r²SCAN run on Sc4PdIn3 in P4/mmm, #123 finished: zz component of the Pd electric-field-gradient tensor in its principal axis system = 3.69 ×10²¹ V/m², asymmetry parameter of the electric field gradient at Pd = 0.00, magnitude of e²qQ/h at the Pd site = 58.9 MHz, highest ν_NQR(Pd) = 17.7 MHz
r²SCAN run on HfSi2 in P6222 finished: plasma frequency = 5.37 eV, Fermi velocity v_F (rms) = 7.32 ×10⁵ m/s, figure of merit ρ_0λ = 12.9 ×10⁻¹⁶ Ω m², minimum plasma energy ħω_p = 4.79 eV, maximum plasma energy ħω_p = 5.63 eV, ρλ product along the best axis = 11.5 ×10⁻¹⁶ Ω m² [measured: HfSi2 (Cmcm): plasma energy 1.5 eV (Drude parameters from optical data collated by Nava et al.)]
r2SCAN+rVV10 run on TbPaSe4 in C2/m finished: CBM effective mass = 5.90 m₀
r²SCAN run on Y3Ni4Sn4 in Immm, 119Sn Mössbauer spectrum finished: mean isomer shift δ with respect to CaSnO3 or SnO2 = 1.69 mm/s